Compound  Space group  System  Theory  Remark  Result  lab value
BaHfFe2Si2  P4mm  -  r2SCAN+rVV10  -  theoretical energy band gap 0.00 eV  -
RbLiFeO2  C2/m, monoclinic  -  PBE+U  -  maximum local spin moment 3.670 Bohr magnetons  -
spinel CuCo2S4  -  -  PBE  -  cell volume per atom 15.2 Å3/atom  volume 15.14 Å³/atom (diffraction)
SnSi2  I41/amd, tetragonal  -  PW91  -  theoretical energy band gap 0.00 eV  -
ilmenite-type ZnTiO3  -  -  PBEsol  -  theoretical density 5.218 g/cm³; mean nearest-neighbour (NN) spacing 1.902 Å; lattice parameter a 5.068 Å; lattice parameter c 13.84 Å; avg. NN distance at the Zn site (6 neighbors) 2.120 Å  density 5.16 g/cm³, a = 5.079, c = 13.927 Å (ilmenite)
AgTlSe2  I-42d, tetragonal  -  vdW-DF-cx  doubtful: it includes the strain energy of another functional's geometry  energy relative to the P3m1 phase -44.61 meV/atom  -
BiPTe  P3m1  -  vdW-DF-cx  -  ΔEf 0.07 eV/atom  -
cubic LuH2  -  -  LDA  -  mean density of states in a window of roughly ±0.2 eV centred on EF 0.191 states/eV per atom; Fermi velocity averaged over the Fermi surface 7.142 10⁵ m/s; Voigt–Reuss–Hill shear modulus 65.82 GPa; Hill-averaged Young's modulus 163.3 GPa; elastic tensor component C11 165.6 GPa; elastic tensor component C12 74.69 GPa  -
WMoP2Cl2  P-6m2, hexagonal  at 1.5 GPa  PBE+D3(BJ)  -  mean density of states in a window of roughly ±0.2 eV centred on EF 0.666 states/eV per atom  -
Al2S3  R-3c, rhombohedral  +1.5% biaxial strain in the (0001) plane  PBE  -  lattice parameter a 6.165 Å; lattice parameter c 16.31 Å; theoretical density 2.786 g/cm³; mean nearest-neighbour (NN) spacing 2.414 Å; minimum first-shell distance around Al 2.414 Å; maximum first-shell bond length around aluminum 2.480 Å  unstrained Al2S3 (γ, R-3c): density 2.36 g/cm³
Na3SbSeS3  R3m, rhombohedral  -0.75% biaxial strain in the (0001) plane  PBE  -  cell volume per atom 24.6 Å3/atom  -
CoAs  Pnma, orthorhombic  -  r2SCAN  -  bulk elastic modulus 171 GPa  bulk modulus 123 GPa (MnP-type orthorhombic, high-pressure diffraction)
α-Si3N4  -  -  MACE-MPA-0 (machine-learned potential)  -  ΔEf -1.16 eV/atom  formation enthalpy -850.9 kJ/mol, or -1.26 eV/atom (α)
HfCoNi2Si4  Pm, monoclinic  +1% uniaxial strain along [100]  PBEsol  -  maximum first-shell bond length around cobalt 2.450 Å; average transverse strain -0.387 %  -
Cd2AsCl  P3m1  -  LDA  -  cell volume per atom 27.0 Å3/atom  -
W3GeSi5  Cm, monoclinic  +1.5% shear strain between [001] and [010]  optB88-vdW  doubtful  mean density of states in a window of roughly ±0.2 eV centred on EF 0.113 states/eV per atom  -